Calculated properties

## magnesium sulfide (P6_3mc), -3% biaxial strain parallel to (0001)
PBEsol results
lattice constant a: 3.881 Å
lattice constant c: 26.68 Å
density: 2.151 g/cm³
mean distance to the nearest neighbour: 2.414 Å
shortest distance from Mg to its first shell of neighbours: 2.412 Å
longest distance from Mg to its first shell of neighbours: 2.437 Å
measured: unstrained MgS (Fm-3m): density 2.68 g/cm³ (pycnometry)

## aluminum niobate (P-4m2)
PBEsol results
remark: doubtful
hole mass (harmonic mean over directions): 1.027 m_e

## Ta3Hf5Si8 (Pmm2)
PET-OMat-S (machine-learned potential) results
lowest optical phonon at the zone centre (negative if imaginary): -77.04 cm⁻¹

## HgPtF6 (R-3m), lattice fixed to that of PbPtF6
PBE results
theoretical smallest direct gap: 0.410 eV

## PbSe, sheet, +1% uniaxial strain in its plane, at right angles to a shortest lattice vector, other dimensions held
r2SCAN results
electron affinity: 3.04 eV

## Ti2NbMoAl12 (Pmmm), -1.5% biaxial strain parallel to (100)
PET-OMAD-S (machine-learned potential) results
volume: 15.1 Å³/atom

## ordered Sn0.5Si0.5O2 (Cmmm), +2.4% biaxial strain parallel to (001)
PBEsol results
lattice constant a: 6.429 Å
lattice constant b: 6.590 Å
lattice constant c: 2.913 Å
density: 5.672 g/cm³
mean distance to the nearest neighbour: 1.866 Å
shortest distance from O to its first shell of neighbours: 1.818 Å

## wurtzite zinc oxide
GW (G₀W₀@PBE) results
theoretical band gap: 1.62 eV
measured: band gap 3.37 eV (300 K)

## GeWO5 (I4mm), pressurized to 4 GPa
HSE06@PBE results
theoretical band gap: 3.68 eV

## zinc tin nitride (P-6m2)
PET-OMat-S (machine-learned potential) results
remark: doubtful: it includes the strain energy of another functional's geometry
formation energy: 0.72 eV/atom

## Li2O (Fm-3m), -1.6% biaxial strain in the (111) plane
rigid-ion Morse (force field) results
volume: 8.1 Å³/atom
measured: unstrained Li2O (Fm-3m): volume 8.23 Å³/atom (diffraction)

## La2ScAlO6 (I4/m), -0.8% biaxial strain parallel to (001)
PBEsol results
volume: 11.7 Å³/atom